Crystal & Space group & System & Method & Remark & Result & experiment \\
\hline
KLa3Te4 & No. 139 & - & r2SCAN+rVV10 & - & shear modulus 25 GPa; Young's modulus 65 GPa & - \\
barium tungstate-II & - & - & a search for surface states (r2SCAN) & - & calculated reach of empty surface states into the gap 0.08 eV; calculated reach of filled surface states into the gap 0.00 eV; calculated part of the gap that surface states fill 0.08 eV & - \\
α-ThSi2-type lanthanum digermanide & - & - & the RPA on the volume (on r2SCAN's orbitals) & - & volume by the RPA 23.39 Å³ per atom & - \\
Mg3HgB6O13 & No. 36 & - & r²SCAN & - & density 4.19 g/cm³; energy above competing phases 24 meV/atom; cohesive energy 6.00 eV/atom & - \\
Co4AlSi3 & No. 146 & - & r²SCAN & - & volume 11 Å³/atom & - \\
yttrium gallium garnet (Y3Ga5O12) & - & - & HSE06 & - & calculated band gap 5.3 eV & optical gap 5.93 eV (8 K, host exciton peak) \\
Mo2Re3O2N8H5 & No. 8 & - & the RPA on parting layers (on PBEsol's orbitals, with r2SCAN+rVV10's spacing and relaxation) & - & exfoliation energy by the RPA 58.7 meV/Å² & - \\
KNb8O14 & No. 10 & - & r²SCAN & the magnetic order is undecided & net magnetic moment 0.0 μB/atom & - \\
Pb5Zr2Ti3O15 (PZT 40/60) & No. 25 & neutral vacancy on the O sublattice, O-rich & HSE06 & - & formation energy 4.7 eV & - \\
ScAl3C3 & No. 62 & - & SCAN & - & volume 12 Å³/atom & ScAl3C3 (P63/mmc): volume 11.68 Å³/atom (diffraction) \\
La2MgTe3Se & No. 62 & - & HSE06 & - & calculated band gap 2.6 eV & - \\
Ti5O(AsO4)6 & No. 163 & - & HSE06 & - & calculated band gap 4.7 eV & - \\